Computed values

We ran DFT-PBE on wurtzite gallium mononitride (P6_3mc) (P = 5 GPa) and found that its cell volume per atom is 11.4 Å^3/atom. Experimentally, GaN (P63mc) at ambient pressure has a volume of 11.52 Å³/atom (diffraction).
When Be1 Na1 Sb1 (P6_3/mmc) (biaxial ε_∥ = -2.4%, (0001) plane) is calculated with SevenNet-0+D3(BJ) (machine-learned potential) (remark: without LO-TO splitting), the highest-frequency Γ mode without LO–TO splitting is 423 cm⁻¹.
When ordered Ge0.125Si0.875 (Amm2) (biaxial ε_∥ = -1%, (100) plane) is calculated with DFT (LDA), the average electron effective mass is 0.26 mₑ.
We ran DFT-PBEsol on Fe3 Li3 Se4 (Cm) (biaxial ε_∥ = -3%, (001) plane) and found that its cell parameter a is 9.595 Å, its cell parameter along the b axis is 9.139 Å, its c lattice constant is 3.934 Å, its density is 4.858 g/cm3, its mean nearest-neighbour distance is 2.394 Å and its minimum first-shell distance around Fe is 2.358 Å.
We ran Stillinger-Weber (force field) on wurtzite CdS (P63mc) (-2.4% uniaxial strain along [11-20], other dimensions held) and found that its E(ε) − E(0) is 5.518 meV atom⁻¹ and its uniaxial stress (tension positive) is -3.078 GPa.
We ran LDA (VWN) on Cd1 O4 Sn1 Zn1 (Imma) (-4.5% [100] uniaxial strain) and found that its calculated E_g (direct) is 0.444 eV.
When TaVRu2 (P4/mmm) is calculated with DFT-PBEsol, the cell volume per atom is 14.3 Å^3/atom.
When Al1 In1 O3 (P6_3/mmc) (biaxial ε_∥ = +1.5%, (0001) plane) is calculated with LAK, the directional harmonic mean hole mass ⟨1/m_h*⟩⁻¹ is 1.471 mₑ, the E(ε) − E(0) is 4.258 meV atom⁻¹ and the mean in-plane stress (negative in compression) is 4.530 GPa.
We ran DFT-PBEsol on As7 Ga6 In1 (R3m) (biaxial ε_∥ = -0.8%, (11-20) plane) and found that its E(ε) − E(0) is 1.442 meV atom⁻¹ and its mean in-plane stress (negative in compression) is -1.161 GPa.
When Li2 Pb1 Tl1 (Fm-3m) (using the Li2CdPb cell parameters) is calculated with DFT-PBEsol, the isotropic aggregate V_P is 3.067 km/s, the transverse elastic wave velocity in the polycrystal is 1.599 km/s and the Debye temperature from elastic constants is 199.2 K.
When ordered PtReS3.5Se0.5 (P3m1) is calculated with PBE+D3(BJ), the formation energy per atom is -0.10 eV per atom.
When a 2D form of ordered Mg0.5Cd0.5Cl2 is calculated with PBE+D4+SOC, the electron affinity is 3.49 eV.
When ordered PbZr0.5Ti0.5O3 (Pmm2) (biaxial ε_∥ = -1.6%, (001) plane) is calculated with DFT-PBEsol (remark: doubtful), the average electron effective mass is 1.02 mₑ.
When Se2 Ta1 Te2 W1 (P3m1) (biaxial ε_∥ = +1%, (0001) plane) is calculated with rev-vdW-DF2, the (0001) out-of-plane strain is -0.394 %.
When Ge1 Ni1 Pd1 Si1 (Pm) (P = 6 GPa) is calculated with DFT-r2SCAN, the density of states within about 0.4 eV of the Fermi energy is 0.258 states/eV per atom.
When Mn3 P3 Zr2 (Ama2) is calculated with DFT-PBE, the cell parameter a is 7.161 Å, the cell parameter along the b axis is 6.504 Å and the c lattice constant is 11.28 Å.
We ran DFT-PBE on a 2D form of Nb1 Re1 S4 (in-plane strain: +0.8%, biaxial) and found that its directional harmonic mean hole mass ⟨1/m_h*⟩⁻¹ is 1.914 mₑ, its E(ε) − E(0) is 1.651 meV atom⁻¹ and its average in-plane stress (tensile positive) is 1.234 N/m.
We ran DFT-PBE on FePtPd (P3m1) (remark: not the ground state) and found that its density is 13.60 g/cm3, its mean nearest-neighbour distance is 2.641 Å, its cell parameter a is 2.753 Å, its c lattice constant is 6.645 Å and its average nearest-neighbor distance at the 12-coordinate Pd site is 2.760 Å.
We ran BLYP on C1 N5 Ta7 W1 (Amm2) (remark: doubtful: it includes the strain energy of another functional's geometry) and found that its formation energy per atom is -0.67 eV per atom.
When Fe1 Na1 Nb2 O6 (P4/mmm) (P = 5 GPa) is calculated with DFT-r2SCAN (remark: doubtful: the cells may be in different spin or electronic states, so their differences needn't come from the stated change), the total magnetic moment per atom is 0.32 μ_B/atom.
We ran DFT-PBE on Ni2 Pd1 Pt1 Si4 (Pm) and found that its cell parameter a is 5.418 Å, its cell parameter along the b axis is 3.463 Å, its c lattice constant is 5.883 Å, its density is 7.991 g/cm3, its mean nearest-neighbour distance is 2.362 Å and its lattice parameter β (conventional cell) is 90.05 deg.
We ran WC on L12 Ni3Mn (Pm-3m) and found that its total magnetic moment per atom is 1.16 μ_B/atom. Measurements on Ni3Mn (Pm-3m) find a saturation moment per atom of 1.02 μB (atomically ordered).
When PbFe2ZrO6 (R3) (+1% uniaxial strain along [0001]) is calculated with DFT-PBE, the cell parameter a is 5.445 Å, the c lattice constant is 14.45 Å, the density is 6.798 g/cm3, the mean nearest-neighbour distance is 2.029 Å, the minimum first-shell distance around Fe is 1.929 Å and the longest Fe bond length in the first coordination shell is 2.168 Å.
We ran DFT-r2SCAN on Si11C (Pm) (-1% biaxial strain in the (001) plane) and found that its cell parameter a is 6.390 Å, its cell parameter along the b axis is 3.683 Å, its c lattice constant is 9.167 Å, its density is 2.470 g/cm3, its mean nearest-neighbour distance is 2.190 Å and its minimum first-shell distance around Si is 1.940 Å.
We ran DFT-PBE on HfO2 (hafnium dioxide) (P4_2/nmc) (biaxial ε_∥ = +2%, (001) plane) and found that its (001) out-of-plane strain is -0.699 %.
We ran PET-OMat-S (machine-learned potential) on ordered Hf1.5Zr1.5N2 (Cm) (+1% [001] uniaxial strain) and found that its E(ε) − E(0) is 1.263 meV atom⁻¹ and its uniaxial stress (tension positive) is 2.806 GPa.
We ran DFT-PBEsol on NiB (Pnma) and found that its density of states within about 0.2 eV of the Fermi energy is 0.396 states/eV per atom.
We ran DFT (LDA) on CuScO2 (copper scandium oxide) (P4/mmm) and found that its density of states within about 0.2 eV of the Fermi energy is 0.278 states/eV per atom and its Fermi velocity averaged over the Fermi surface is 5.501 10⁵ m/s.
We ran DFT-PBEsol on beta-tridymite silicon(IV) oxide (P6_3/mmc) (biaxial ε_∥ = +2.4%, (0001) plane) and found that its average electron effective mass is 0.57 mₑ. Experimentally, SiO2 (amorphous) has an electron mass of 0.5 m_e (film, tunnelling effective mass, thermally grown thin oxide, Fowler-Nordheim tunnelling).
We ran DFT-r2SCAN on 2H-germanium and found that its cell volume per atom is 22.9 Å^3/atom. As measured, Ge (Fd-3m) has a volume of 22.63 Å³/atom (diffraction).
We ran DFT-PBEsol on rock-salt RbBr (Fm-3m) (-3% uniaxial strain along [001], other dimensions held) (remark: doubtful: the result may have an error that comes from the set-up or the analysis) and found that its directional harmonic mean hole mass ⟨1/m_h*⟩⁻¹ is 1.287 mₑ.
When Pb3Si3N8 (R3) is calculated with DFT-PBEsol (remark: doubtful: the gap is so narrow that the bands may be inverted), the directional harmonic mean hole mass ⟨1/m_h*⟩⁻¹ is 1.332 mₑ.